{"compound": "monoclinic tungstia", "space_group": "P21/c", "system": "at 5 GPa", "method": "HSE", "remark": "without LO-TO splitting", "highest Γ-point phonon frequency [1/cm]": 1110}
{"compound": "Cu2HgSnS4", "space_group": "I-42m", "system": "uniaxial [110] strain of +1%", "method": "HISS", "theoretical minimum direct band gap [eV]": 1.328, "strain energy [meV/atom]": 0.554, "stress along the uniaxial loading direction (positive for tension) [GPa]": 0.848, "expt.": "unstrained Cu2HgSnS4 (I-42m): band gap 0.9 eV (powder, diffuse reflectance)"}
{"compound": "Cd3Se2Te", "space_group": "Imm2", "method": "HSE", "mean atomic volume [Å³ per atom]": 31.0}
{"compound": "ordered MgTe0.25Se0.75", "space_group": "Pm-3m", "method": "GGA-PBEsol", "remark": "doubtful", "εs": 25.2}
{"compound": "ordered Hf0.5Zr0.5As0.5P0.5", "space_group": "R3m", "method": "N12", "DOS within ~0.4 eV of EF [states/eV per atom]": 0.193}
{"compound": "NbAgCo4", "space_group": "F-43m", "method": "r²SCAN", "remark": "doubtful", "mean atomic volume [Å³ per atom]": 12.9}
{"compound": "AuLaO2", "space_group": "P63/mmc", "method": "r2SCAN+D4", "mean atomic volume [Å³ per atom]": 15.8}
{"compound": "CoSnSi", "space_group": "F-43m", "system": "keeping the CoAlSi lattice", "method": "LDA (VWN)", "DOS within ~0.2 eV of EF [states/eV per atom]": 0.343, "mean carrier speed at the Fermi energy [10⁵ m/s]": 7.879, "largest local spin magnetic moment μ_spin [μB]": 0.000}